Within r2SCAN meta-GGA, cubic MgCu₂₆ (Fm3̄m) is found to have a mean atomic volume of 11.6 Å3/atom.
rhombohedral Ba₂AgO₂Br (R3̄m) was studied in r²SCAN+rVV10, where its mean atomic volume equals 26.6 Å3/atom.
Within r²SCAN+rVV10, ScOs3B4 (Cmcm) is found to have a mean atomic volume of 10.6 Å3/atom. Experimentally, it has a volume of 10.68 Å³/atom (diffraction).
Within r2SCAN meta-GGA, cubic Ga₂₇BiAs₂₆ (F4̄3m) is found to have a mean atomic volume of 23.0 Å3/atom.
Within r²SCAN+rVV10, cubic antiperovskite Ba₃SnO is found to have a mean atomic volume of 32.1 Å3/atom. Experiment gives it a volume of 32.34 Å³/atom (diffraction).
AlB2-type ZrB₂ (P6/mmm) was studied in r²SCAN+rVV10, where its mean atomic volume equals 10.2 Å3/atom. Experiment gives ZrB2 (P6/mmm) a volume of 10.18 Å³/atom (diffraction).
Within r²SCAN+rVV10, cubic Au₂ZrAl (Fm3̄m) is found to have a mean atomic volume of 17.9 Å3/atom.
rhombohedral Na₇Lu₈AgS₁₆ (R3̄m) was studied in HSE06 hybrid DFT, where its mean atomic volume equals 21.7 Å3/atom.